Computed values

## Cs2PdBr4Cl2 [I4/mmm, #139]
r2SCAN results
theoretical min. direct gap: 0.89 eV

## CePO4 [I4_1/a, #88]
r2SCAN+U results
V/N: 12.1 Å³ per atom
experiment: CePO4 (P21/c): volume 12.45 Å³/atom (diffraction)

## LiLu3O5 [P-1, #2]
r2SCAN results
theoretical density: 8.74 g/cm3
energy relative to competing phases: 56 meV per atom
cohesive energy of the solid: 6.70 eV per atom

## Sc2Co8Ni13B6 [Fm-3m, #225]
PBEsol results
theoretical density: 8.15 g/cm3
DOS at the Fermi level: 0.93 per eV per atom